First-principles data

HSE06 hybrid DFT gives ordered Sn₂.₅Si₁.₅C in No. 160 a volume of 22.9 Å³ per atom.
DFT (PBEsol) predicts that InGa3P2Sb2 in P3m1 (+1.5% biaxial strain in the (0001) plane) has a volume of 26.2 Å³ per atom.
DFT-LDA gives Hf₂GeS₄Se₂ in No. 8 a volume of 21.8 Å³ per atom.
r2SCAN meta-GGA gives Co₈RhPt in No. 83 a volume of 11.8 Å³ per atom.
sX-LDA predicts that CaLaZnIn in F-43m has a volume of 27.7 Å³ per atom.
DFT-LDA predicts that AlB3N4 in P-43m (+3% uniaxial strain along [111]) has a volume of 7.0 Å³ per atom.
WC gives RhPb2 in Fm-3m a volume of 23.8 Å³ per atom. Experiment gives RhPb2 (I4/mcm) a volume of 21.64 Å³/atom (diffraction).
HSE06 hybrid DFT predicts that Lu₂O₂HF in No. 160 has a volume of 12.3 Å³ per atom.
DFT (PBEsol) predicts that LiO₈ in No. 5 has a volume of 10.3 Å³ per atom.
TM gives CsCl-type RhIn in No. 221 a volume of 16.4 Å³ per atom. In experiments on RhIn (Pm-3m), the volume is 16.32 Å³/atom (diffraction).
r2SCAN meta-GGA predicts that TiRhCu₂ in No. 139 has a volume of 13.0 Å³ per atom.
rMS-RPBEl gives Mg₂Y₃Hf in No. 123 a volume of 28.0 Å³ per atom.
DFT-LDA predicts that Sc2SeTe in R3m has a volume of 21.6 Å³ per atom.
PET-OMAD-S (machine-learned potential) predicts that YZrSnC in P-6m2 has a volume of 19.4 Å³ per atom.
DFT (PBEsol) gives CaSnZnSb2 in Cmc21 a volume of 26.5 Å³ per atom.
HSE06 hybrid DFT predicts that Mg₂Hg₂TeSe₃ in No. 8 has a volume of 29.4 Å³ per atom.
PET-OMat-S (machine-learned potential) predicts that AlBP2 in Pmc21 has a volume of 16.0 Å³ per atom.
OFR2 gives HfSiO4 in I41/amd a volume of 10.7 Å³ per atom. When it is measured, the volume is 10.73 Å³/atom (diffraction).
MACE-MPA-0 (machine-learned potential) gives SrMg2O3 in Immm a volume of 12.6 Å³ per atom.
SCAN predicts that TiCuAl₄ in No. 139 has a volume of 18.4 Å³ per atom.
DFT (PBEsol) gives Zn₂Ga₃AlO₈ in No. 166 ((0001) plane strained biaxially by -3%) a volume of 9.7 Å³ per atom.
r²SCAN+SOC gives CaAuZn2Sn in I4mm a volume of 21.3 Å³ per atom.
DFT (PBEsol) gives Ta₃Ti₃Ge₂Si in No. 189 a volume of 15.8 Å³ per atom.
HSE06 hybrid DFT gives VAu₄ in No. 139 ((001) plane strained biaxially by -1.5%) a volume of 16.5 Å³ per atom.
DFT-LDA predicts that AuAg in No. 141 has a volume of 16.5 Å³ per atom.
r²SCAN+D4 predicts that Cd₃Hg₃SeTe₅ in No. 25 has a volume of 33.8 Å³ per atom.
r2SCAN meta-GGA gives TaNb₂Mn₃ in No. 123 a volume of 14.2 Å³ per atom.
r2SCAN meta-GGA gives Al₃NAs₂ in No. 119 ((001) plane strained biaxially by +4.5%) a volume of 18.3 Å³ per atom.
r²SCAN+D3(BJ) gives CuC2N3 in Cmcm (+2% biaxial strain in the (001) plane) a volume of 13.3 Å³ per atom.
DFT (PBEsol) gives AgCu2I4 in P-42m (-1.2% biaxial strain in the (001) plane) a volume of 30.6 Å³ per atom.
PET-OMAD-S (machine-learned potential) gives Cs₃Br₂Cl in No. 63 a volume of 44.3 Å³ per atom.
DFT (PBEsol) gives CrHfAs2 in P-3m1 (+2% biaxial strain in the (0001) plane) a volume of 17.9 Å³ per atom.